r2SCAN+rVV10 run on CsRbSe5 (P212121) finished: total magnetic moment per atom = 0.0 μB per atom
r2SCAN meta-GGA run on Na4PbSi2Se6 (C2) finished: electronic part of the relative permittivity (ε_el) = 5.54
r2SCAN meta-GGA run on Th5Pd2 (C2/c) finished: r2SCAN plasma frequency = 2.43 eV, 300 K resistivity of 8-nm-wide square nanowires calculated with the r²SCAN functional = 171.4 μΩ-cm, phonon-limited resistivity at 77 K from the Ziman formula (r2SCAN) = 36.00 μΩ-cm, electron transport lifetime τ_tr at room temperature (Drude model, r2SCAN) = 5.3 fs, phonon-limited temperature coefficient of resistivity α (r2SCAN, 300 K) = 0.339 % per K, ratio of the resistivity along the least conductive direction to that along the most conductive = 1.25
r2SCAN, with independent particles run on AgZn6Ga6 (Immm) finished: Im(ñ) of the film at 365 nm = 4.05, index of refraction of the film at 365 nm = 0.84
r2SCAN meta-GGA run on Ga2GeSe (I-42d) finished: crystal density = 5.08 g/cc, energy above the convex hull of competing phases = -8 meV atom⁻¹, cohesion energy = 3.37 eV per atom
r2SCAN meta-GGA run on Cu2SiTe2S (Imm2) finished: crystal density = 5.37 g/cc, energy above the convex hull of competing phases = 105 meV atom⁻¹, cohesion energy = 3.50 eV per atom, N(E_F) = 0.20 per eV per atom
linear response in r2SCAN run on YMgGa3 (I-4m2), spin-orbit: if heavy finished: EPC constant λ = 0.72
r2SCAN meta-GGA run on CdVO3Cl(101) (Pnma) finished: surface formation energy = 0.4 J m⁻²
spin-polarised G₀W₀@HSE06 (with PBEsol+U's spin-orbit coupling added) run on Na2Ni3O5 (P-1), start: HSE06 finished: HSE06+G0W0 band gap with spin-orbit coupling = 0.97 eV, energy separation between spin-up and spin-down conduction band minima from one-shot GW on HSE06 with spin-orbit interaction = 0.00 eV, separation between the CBM and the lowest empty d state in spin-orbit-corrected one-shot GW starting from HSE06 = 0.00 eV
r2SCAN+rVV10 run on SnGeO4 (I-4) finished: shear modulus G = 8 GPa, Young's modulus E = 22 GPa
r2SCAN+rVV10 run on NdMo6Te8 (R-3) (remark: 4f moments left out) finished: total magnetic moment per atom = 0.0 μB per atom
r2SCAN meta-GGA run on Sc3IrC4 (C2/m) finished: V/N = 12 Å³/atom; vs experiment: volume 11.57 Å³/atom (diffraction)
linear response in PBEsol run on Sr2Pd4As3 (I-4m2) finished: EPC constant λ = 0.44
r2SCAN meta-GGA run on ordered Mg0.25Hg0.25Zn0.5Se (I-4) finished: shear modulus G = 21 GPa, Young's modulus E = 57 GPa
r2SCAN meta-GGA run on TcSb2 (Pnnm) finished: maximum magnetic moment on an individual atom = 0.79 Bohr magnetons, saturation magnetisation μ_0M_s = 0.17 T, unsigned degree of spin polarisation at E_F = 65 %, energy of the lowest non-ferromagnetic order relative to the ferromagnetic state = 43 meV per magnetic atom
G₀W₀@r2SCAN run on Sr2CuGa (Amm2) finished: G0W0 electron lifetime at 2 eV = 3.2 fs, λ_IMFP of electrons at an energy of 2 eV (G0W0) = 1.3 nm, λ_IMFP of electrons at an energy of 5 eV (G0W0) = 0.5 nm, quasihole lifetime at 2 eV from one-shot GW = 2.7 fs, G0W0 hole inelastic mean free path at 2 eV = 1.0 nm
r2SCAN+U run on alpha-Li4Zn(PO4)2 finished: V/N = 11 Å³/atom
r2SCAN+rVV10 run on Ga4BiAs3 (P-43m) finished: enthalpy of formation = -0.3 eV per atom
r2SCAN meta-GGA run on La2Ni4AlSi3 (P-4m2) finished: enthalpy of formation = -0.7 eV per atom
r2SCAN meta-GGA run on La2SnO5 (P21/c) finished: crystal density = 6.38 g/cc, energy above the convex hull of competing phases = 102 meV atom⁻¹, cohesion energy = 6.15 eV per atom
r2SCAN+U run on Hg2WO4(22-1) (C2/c) finished: surface formation energy = 0.3 J m⁻²
first-order quasi-harmonic phonons in HSE06 (with r2SCAN's k-mesh correction) run on Dy3GaS6 (Cmc21) finished: HSE06 equilibrium volume at room temperature with phonon contributions = 23.02 Å³/atom, fraction of the positive contribution to thermal expansion canceled by modes with negative Grüneisen parameters at room temperature (HSE06) = 0.00 %
HSE06 hybrid DFT run on Sm2TlTe (Cmcm) finished: crystal density = 8.71 g/cc, energy above the convex hull of competing phases = -6 meV atom⁻¹
HSE06 with independent particles run on CuMnBr4 (I-4), wavelength: 193 finished: α at 193 nm based on the HSE06 electronic structure = 35.953 per μm, electronic dielectric constant ε_∞ (HSE06, IPA) = 3.74
HSE06+D3 run on AsO2 (Pnma) finished: calculated min. direct gap = 5.85 eV, crystal density = 4.42 g/cc, energy above the convex hull of competing phases = -4 meV atom⁻¹
HSE06 hybrid DFT run on perovskite HoScO3 finished: V/N = 12 Å³/atom; vs experiment: volume 12.26 Å³/atom (diffraction)
phonons alone in r2SCAN, at 300 K run on HgSb2 (P-3m1) finished: electron MFP at room temperature from r²SCAN = 5.9 nm
r2SCAN meta-GGA run on Ti3MoAl2 (P-3m1) finished: shear modulus G = 76 GPa, Young's modulus E = 194 GPa
r2SCAN+rVV10 run on K2BaO2 (P-3m1) finished: total magnetic moment per atom = 0.0 μB per atom
r2SCAN+rVV10, from the optical spectrum run on In4PbBi3 (I4/mcm) finished: plasma frequency of the conduction electrons = 4.18 eV
r2SCAN+rVV10 run on In7GaAs8 (F-43m), (100) surface finished: surface formation energy = 0.9 J m⁻²
r2SCAN meta-GGA run on Ca3Ni4B4N3 (I4/mmm) finished: V/N = 11 Å³/atom